Simulation summary

DFT (PBEsol) run on Co2HfSc3 (Fmm2) finished: volume = 18 Å³/atom
DFT (PBEsol) run on ordered Ga0.25Al0.75P0.5Sb0.5 (R3m) finished: formation energy = -0.2 eV/atom
HISS run on MoP (P-6m2), -1% biaxial strain in the (11-20) plane finished: computed band gap = 0.0 eV [lab value: unstrained MoP (P-6m2): band gap = 0 eV (a metal, no gap)]
BEEF-vdW run on SrZnO2 (P3121) finished: bulk modulus = 88 GPa
PBEsol+DMFT run on AuNb3 (Cmmm) finished: largest lasting moment of a d shell in the paramagnet = 0.090 μB, largest instantaneous moment of a d shell = 1.749 μB, mass enhancement of the quasiparticles = 1.102
TASK run on Bi3Mg4Rb (P4/mmm) finished: computed smallest direct gap = 1.876 eV
hybrid DFT (HSE06) run on AlCaSr2 (P4mm) finished: elastic constant C33 = 27.59 GPa, elastic constant C44 = 17.05 GPa, Poisson's ratio (Hill average) = 0.217, longitudinal speed of sound in a polycrystal = 3.874 km/s, transverse speed of sound in a polycrystal = 2.330 km/s, elastic Debye temperature = 224.0 K
PET-MAD-S 1.6+D3(BJ) (machine-learned potential) run on AlBN2 (Pmn21), (001)-plane biaxial strain: -1% finished: volume = 8 Å³/atom